cubic BaZrO3, -2.4% [111] uniaxial strain by revPBE => cell volume per atom 15.2 Å^3/atom; vs measured: unstrained BaZrO3 (Pm-3m): volume = 14.73 Å³/atom (diffraction)
WO3 [P4/nmm] by DFT (LDA) => bulk modulus K 209 GPa; vs measured: WO3 (P21/c): bulk modulus = 27 GPa
ordered In0.5Ga0.5S, sheet, uniaxial ΔL/L_0 = -1.5% along the in-plane direction orthogonal to a shortest lattice vector by DFT (PBEsol) (remark: doubtful) => electron affinity 4.15 eV
rhombohedral IrCo [R-3m] by SCAN => net magnetic moment μ 0.00 μ_B/atom
monoclinic BiMnPbO5 [C2/m] by PBE+U => largest local magnetic moment (spin contribution) 1.980 μ_B
double perovskite Cs2NaInCl6, (001)-plane biaxial strain: +0.8% by HSE06@PBE => calculated E_g 4.53 eV; vs measured: unstrained Cs2NaInCl6 (Fm-3m): optical gap = 4.9 eV (powder, UV-vis absorption)
orthorhombic BaSrHf2O6 [Cmmm] by MACE-MPA-0 (machine-learned potential) => E_f -3.52 eV atom⁻¹
alpha-ThSi2-type SrSi2 by MACE-MPA-0 (machine-learned potential) => bulk modulus K 58 GPa; vs measured: SrSi2 (SrSi2 type, P4332): bulk modulus = 50.3 GPa
rock-salt ZrC [Fm-3m] by DFT (PBE) => bulk modulus K 223 GPa; vs measured: bulk modulus = 223.1 GPa
tetragonal ordered Ge2.5Si0.5N4 [I-4] by PET-OMat-S (machine-learned potential) => arithmetic mean of the Voigt and Reuss shear moduli 107.8 GPa, Hill Young's modulus E_H 272.5 GPa, elastic modulus C11 280.8 GPa, elastic modulus C12 150.6 GPa, elastic modulus C13 148.1 GPa, elastic modulus C33 280.7 GPa
Y3NiAlS7 [P63], no spin by DFT (PBE) => cell volume per atom 20.2 Å^3/atom
monoclinic ordered HfSe1.25Te0.75 [Cm], Cm-type order, 54% pairs of dissimilar atoms by DFT (r2SCAN) => calculated E_g 0.00 eV
trigonal Ti8Al4CN3 [P-3m1] by DFT (r2SCAN) => DOS near E_F (about ±0.4 eV) 0.422 states/eV per atom
hexagonal Ta2Al3C4 [P6_3/mmc] by DFT (PBEsol) => cell volume per atom 11.1 Å^3/atom
monoclinic Ge2Si5 [Cm] by DFT (PBEsol) => d_min(Si–first shell) 2.347 Å, largest Si–ligand distance in the first coordination shell 2.412 Å
CsCl-type RuSi [Pm-3m] by DFT (PBEsol) => cell volume per atom 12.3 Å^3/atom
rhombohedral ScIn3O6 [R3], +1.6% biaxial (0001) strain at constant perpendicular cell length by PBE0 => calculated E_g 3.98 eV
CuPt-ordered Ga0.5Al0.5As by DFT (r2SCAN) => calculated E_g (direct) 1.345 eV
Mo3ReS8 [P-6m2], at 2 GPa by GFN1-xTB (tight binding) (remark: doubtful: it relaxed to a cell whose proportions differ from the given one's by over 8%) => cell volume per atom 17.1 Å^3/atom
monoclinic HfTa3Si4 [Pm] by PET-OMAD-S (machine-learned potential) (remark: without LO-TO splitting) => ω_max(Γ) 430 1/cm
cubic Ca3ZnSe4 [Pm-3m] by SevenNet-0 (machine-learned potential) => E_f -1.57 eV atom⁻¹
SnSi7C8 [P3m1], +1.2% biaxial strain in the (0001) plane by GFN1-xTB (tight binding) => effective mass of electrons 0.71 m_0
cubic Mg4Al6O12S [I-43m] by SevenNet-l3i5+D3(BJ) (machine-learned potential) => lowest q = 0 optical phonon frequency ν_opt (minus sign if imaginary) 148.5 1/cm
orthorhombic GaAl2P2As [Imm2] by DFT (PBE) => bulk modulus K 75 GPa
PtCuSn2 [Pnnm] by DFT (PBE) => a-axis length 5.301 Å, lattice parameter b 7.109 Å, c 4.252 Å, volumetric mass density 10.28 g/cm^3, average nearest-neighbor distance 2.683 Å, d_min(Pt–first shell) 2.651 Å
monoclinic CdHgZn3Te5 [Cm], Cm-type order, 67% pairs of dissimilar atoms by PET-OMAD-S (machine-learned potential) => energy relative to the Cm ordering with 33% unlike pairs -0.089 meV per atom
orthorhombic Rb2S3 [Cmc2_1], (100)-plane biaxial strain: +1% by HSE06@PBE => calculated E_g 2.33 eV
monoclinic Fe2Co2BC [Pm], +3% [100] uniaxial strain by DFT (PBE) => net magnetic moment μ 0.74 μ_B/atom
orthorhombic KLaTi2O6 [Amm2] by B3LYP => calculated E_g 3.86 eV
trigonal SnSi5C6 [P3m1] by PBE0@PBE => calculated E_g 2.29 eV
L12 TiAl3 [Pm-3m] by DFT (PBEsol) => volumetric mass density 3.473 g/cm^3, average nearest-neighbor distance 2.792 Å, a-axis length 3.949 Å, mean bond length between the Al site and its 12 nearest neighbours 2.792 Å; vs measured: a = 4.001 Å (metastable L1_2, AuCu3 type, made by mechanical alloying); TiAl3 (I4/mmm): density = 3.35 g/cm³
tetragonal Li2BaSrH6 [P4/mmm] by DFT (PBEsol) => cell volume per atom 11.5 Å^3/atom